formula	space group	case	observed	functional	remark	result
BaAl2AuZn	I4mm	-	-	MS-B86bl	-	density of states within about 0.2 eV of the Fermi energy 0.509 states/eV per atom
AgAl4Si	I41/amd	-	-	PBEsol	-	lowest optical-branch frequency at the BZ center (negative for an imaginary mode) 94.78 cm-1; phonon-limited basal-plane resistivity at 300 K 22.63 μΩ·cm; phonon contribution to the c-axis resistivity at 300 K 20.45 μΩ·cm; electron-phonon coupling strength λ 0.516; 300 K electron mean free path 7.528 nm
Ca3AgMg2	P4/mmm	-	-	HSEsol	-	calculated bandgap 0.00 eV
BaYB2O6	R-3	-	-	PBEsol	-	stiffness matrix element C33 76.26 GPa; stiffness matrix element C44 24.63 GPa; Voigt-Reuss-Hill Poisson ratio ν_VRH 0.346; aggregate compressional wave velocity VP 5.307 km/s; speed of sound (shear waves, polycrystal) 2.575 km/s; ΘD (elastic) 356.6 K
Cr2S3	R-3c	-	-	PBEsol	-	lowest optical-branch frequency at the BZ center (negative for an imaginary mode) 165.9 cm-1
NbRu4Al3	Pmmm	-	-	r2SCAN	-	intrinsic resistivity at 300 K 12.7 μΩ·cm
HfZrTiS6	Cm	+2.4% uniaxial strain along [010]	-	PET-OMAD-S+D3(BJ) (machine-learned potential)	-	V/N 19.5 Å3/atom
CaMgS2	Cmcm	-	-	r2SCAN	-	ρ 2.394 g/cm3; average nearest-neighbour interatomic distance 2.523 angstrom; lattice parameter along the a axis 4.065 angstrom; lattice parameter b 15.87 angstrom; lattice constant c 5.530 angstrom; min. NN distance for Mg 2.407 angstrom
InGa3As3N	Pm	+3.6% uniaxial strain along [001], other dimensions held	-	r2SCAN	without LO-TO splitting	top zone-centre optical mode 540 cm-1
RbMg4P2As	P4/mmm	+3.6% uniaxial strain along [100], other dimensions held	-	PBEsol+D3(BJ)	-	lowest optical-branch frequency at the BZ center (negative for an imaginary mode) 45.12 cm-1
Ta2Nb2Pt	Cm	-	-	r²SCAN+SOC	doubtful: it includes the strain energy of another functional's geometry	E_f -0.24 eV atom⁻¹
AuF2	Cmce	-2% uniaxial strain along [001]	-	vdW-DF2	doubtful: the differences between the cells may be largely numerical noise or rounding	lowest optical-branch frequency at the BZ center (negative for an imaginary mode) 71.25 cm-1
SnO	Pca21	at 4 GPa	SnO (P4/nmm) at ambient pressure: band gap 0.7 eV (indirect, optical absorption)	HSE06	doubtful: the cell's symmetry or starting geometry may have kept it from a lower structure	calculated bandgap 1.90 eV
Si4Ge3Sn	Cm	-	-	WC	doubtful: it includes the strain energy of another functional's geometry	E_f 0.15 eV atom⁻¹
ScAsO3	R3m	-	-	LDA	-	ΘD (elastic) 399.5 K
3R graphite (C)	-	-3.6% biaxial strain in the (0001) plane	unstrained C (R-3m): volume 8.74 Å³/atom (diffraction)	LDA	-	V/N 7.9 Å3/atom